{"formula": "K2S", "sg": "Fm-3m", "xc": "r2SCAN+rVV10", "volume [Å³ per atom]": 33.2, "experiment": "volume 33.65 Å³/atom (diffraction)"}
{"formula": "Te3Y2", "sg": "Fddd", "xc": "r2SCAN+rVV10", "volume [Å³ per atom]": 34.6}
{"formula": "Ga2MgN4Sn", "sg": "Pc", "xc": "DFT (r2SCAN)", "volume [Å³ per atom]": 12.6}
{"formula": "O3PRb", "sg": "Pnma", "xc": "r2SCAN+rVV10", "volume [Å³ per atom]": 17.1, "experiment": "O3PRb (P21/c): volume 16.50 Å³/atom (diffraction)"}
{"formula": "BaCu2As2", "sg": "I4/mmm", "xc": "DFT (r2SCAN)", "volume [Å³ per atom]": 20.8}
{"formula": "CuKS4Y2", "sg": "Cmcm", "xc": "DFT (r2SCAN)", "volume [Å³ per atom]": 22.7, "experiment": "volume 22.50 Å³/atom (diffraction)"}
{"formula": "Li5MgIn2", "sg": "R-3m", "xc": "DFT (r2SCAN)", "volume [Å³ per atom]": 18.5}
{"formula": "half-Heusler PtSnTh", "xc": "DFT (r2SCAN)", "volume [Å³ per atom]": 26.2}
{"formula": "Si3U", "sg": "Pm-3m", "xc": "DFT (r2SCAN)", "volume [Å³ per atom]": 16.3, "experiment": "volume 16.44 Å³/atom (diffraction)"}
{"formula": "Ba8Bi4H2O", "sg": "I4/mmm", "xc": "hybrid DFT (HSE06)", "volume [Å³ per atom]": 35.3}
{"formula": "Ca2GeRh3", "sg": "R-3m", "xc": "DFT (r2SCAN)", "volume [Å³ per atom]": 17.6}
{"formula": "ordered AlSb0.125P0.875", "sg": "F-43m", "xc": "DFT (r2SCAN)", "volume [Å³ per atom]": 21.6}